Simulation summary

[DFT-HSE06] LaRu2GeP (No. 107), +2% biaxial strain in the (001) plane, other dimensions held: DOS near EF (about ±0.2 eV) = 0.328 states/eV per atom, strain energy Es = 16.92 meV per atom, half-trace of the in-plane stress tensor (compression negative) = 7.432 GPa
[MS1] HfNb2C3 (No. 164): DOS near EF (about ±0.4 eV) = 0.264 states/eV per atom
[DFT (LDA)] TiSi2C3 (Imm2) (remark: doubtful): harmonic mean of the directional hole effective masses = 1.412 m_0
[DFT-HSE06] Ag2CoSn (No. 194) (remark: doubtful: the run may have ended in a false, metastable or unconverged electronic or spin state): min. optical phonon freq. at Γ (imag. as negative) = -407.1 cm^-1
[DFT-r2SCAN] CsZnCuSe2 (Cmme): CBM effective mass = 0.41 m_0
[rSCAN] Y4AgGa (P4/mmm) (remark: doubtful: it includes the strain energy of another functional's geometry): formation energy per atom = -0.32 eV/atom
[PET-OMAD-S (machine-learned potential)] Au2CdSnS4 (No. 121) (remark: without LO-TO splitting): top zone-centre optical mode = 299 cm^-1
[DFT-r2SCAN] SrO2 (No. 71): theoretical E_gap = 2.59 eV
[DFT-PBEsol] Sr2ZrO4 (Pbam): average volume per atom = 14.7 Å³/atom
[SevenNet-l3i5 (machine-learned potential)] Cd2InN (R-3m): isotropic shear modulus μ (Hill approximation) = 14.69 GPa, VRH-averaged elastic modulus E = 40.53 GPa, elastic modulus C11 = 80.71 GPa, elastic modulus C12 = 47.83 GPa, elastic modulus C13 = 42.93 GPa, elastic modulus C33 = 76.98 GPa
[DFT-PBEsol] Cs2MoO2S2 (No. 15), -3.6% biaxial strain in the (001) plane, other dimensions held: min. optical phonon freq. at Γ (imag. as negative) = 26.32 cm^-1, average ε∞ = 3.716, mean long-wavelength refractive index = 1.928
[DFT-r2SCAN] CaPd2Zn2 (No. 139): DOS near EF (about ±0.2 eV) = 0.323 states/eV per atom, directionally averaged bare plasma frequency = 5.222 eV, in-plane Drude plasma frequency = 5.708 eV, Drude plasma frequency for light polarized along c = 4.080 eV, ρ0λ averaged over transport directions = 15.07 10⁻¹⁶ Ω m², ρλ figure of merit for basal-plane transport = 13.07 10⁻¹⁶ Ω m²
[PET-MAD-S 1.6 (machine-learned potential)] Ca3Zn5O8 (P3m1): bulk modulus = 110 GPa
[SevenNet-l3i5 (machine-learned potential)] LaInF6 (Fm-3m): bulk modulus = 66 GPa
[MACE-MPA-0 (machine-learned potential)] PtAu3 (No. 123), on the lattice of NiAu3 (remark: without LO-TO splitting): top zone-centre optical mode = 181 cm^-1
[PET-OMat-S (machine-learned potential)] spinel GeSi2N4, at 5 GPa: average volume per atom = 8.8 Å³/atom
[DFT-r2SCAN] CrB2 (No. 166), on the lattice of MoB2 (remark: without LO-TO splitting): top zone-centre optical mode = 878 cm^-1
[DFT-r2SCAN] Pd3Pt (No. 139), on the lattice of Rh3Pt: nearest-neighbor distance averaged over all atoms = 2.711 Å, average Pd-site bond length (12 nearest neighbors) = 2.712 Å
[DFT-PBEsol] Y2Mn3FeAl4C2 (Fmmm): average volume per atom = 13.7 Å³/atom
[HISS] Pb2Cd2S3Te (Pm): average volume per atom = 30.1 Å³/atom
[DFT (LDA)] CsRb2KH4 (Cmmm): bulk modulus = 18 GPa
[r²SCAN+D3(BJ)] ZrMo3S6Te2 (No. 156): elastic modulus C33 = 53.46 GPa, elastic modulus C44 = 11.82 GPa, maximum site-projected spin moment = 0.013 Bohr magnetons, νH = 0.264
[DFT-r2SCAN] PbB2GeO6 (No. 148): average volume per atom = 11.0 Å³/atom
[DFT-PBEsol] L12 TiPd3, -0.75% biaxial strain in the (111) plane: average volume per atom = 14.3 Å³/atom; vs measured: unstrained TiPd3 (Pm-3m): volume 13.94 Å³/atom (diffraction)